DFT results

Formula	Symmetry	System	Theory	Remark	Computed E_g [eV]	observed
BaHgAsF	P4/nmm	at 3 GPa	HSE06	-	0.27	-
chalcopyrite CuInSe2	I-42d	+3.6% shear strain between [001] and [100]	HSE06	-	0.70	unstrained CuInSe2 (chalcopyrite, I-42d): band gap 1.02 eV
Mg₅Se₄Te	I4/m	-	TASK	-	3.64	-
hafnium tantalum carbide HfTa₂C	Cmmm	-	rSCAN	-	0.00	-
TiSiO₄	Pmmm	-	mBJ	-	2.31	-
C₄H₇BrINS₂	Cc	at a pressure of 12 GPa	DSH	-	3.88	-
monoclinic BiBaO₃	C2/m	uniaxially strained by +4.5% along [001], zero transverse strain	PBEsol	doubtful: the gap is so narrow that the bands may be crossed or inverted	0.04	-
Pb2CdSnSe2S2	Pm	+0.8% biaxial strain in the (100) plane	HSE06	-	0.19	-
intermetallic FeCo₂Rh	I4/mmm	-	HSE06	-	0.00	-
wurtzite CdSe	-	uniaxially strained by +2.4% along [11̄00], zero transverse strain	PBEsol	-	0.46	unstrained CdSe (α, P63mc): band gap 1.74 eV (298 K)
rubidium lithium iridium chloride RbLiIrCl₆	P3̄1m	-	HSE06	-	0.00	-
intermetallic Pd₈Li	I4/mmm	constrained to the Pd₈Cu lattice	HSE06	-	0.00	-
cesium thallium chloride Cs₂TlCl₅	I4mm	under uniaxial strain of +0.75% in the [110] direction	WC	-	2.45	-
LiBi4Nb3O14	C2/c	+1.5% shear strain between [001] and [010]	DSH+SOC	-	4.46	unstrained LiBi4Nb3O14 (C2/c): band gap 3.0 eV
Ti₂HfS₄Se₂	P3̄m1	constrained to the HfZr₂S₄Se₂ lattice	HSE06+D3(BJ)	-	1.05	-
lead cadmium tin sulfide Pb₂CdSn₂S₅	R3̄m	-	WC	-	0.26	-
B₂F₃I₃	P6̄	at a pressure of 1 GPa	HSE06+D3	-	3.41	-
KHSeO₃	P1̄	-	HSEsol	-	5.67	-
Zn2SiS4	I-42d	-	MS0	-	2.95	-
TaNbPd6	P-6m2	-1% biaxial strain in the (11-20) plane	HSEsol+SOC	-	0.00	-
barium indium oxide Ba₃In₂O₆	I4/mmm	under uniaxial strain of +1.5% in the [100] direction	PBE0	-	2.90	unstrained Ba3In2O6 (tetragonal, I4/mmm): band gap 2.8 eV (powder)
niobium titanium molybdenum sulfide NbTiMoS₆	P3m1	-	GFN1-xTB (tight binding)	doubtful: it relaxed to a cell whose proportions differ from the given one's by over 8%	0.00	-
tantalum cobalt nickel silicide Ta₄CoNi₃Si₄	Pmm2	-	vdW-DF2	-	0.00	-
Bi₂Sb₄SeTe₈	Cm	under biaxial strain of +2.4% in the (001) plane	r²SCAN	-	0.32	-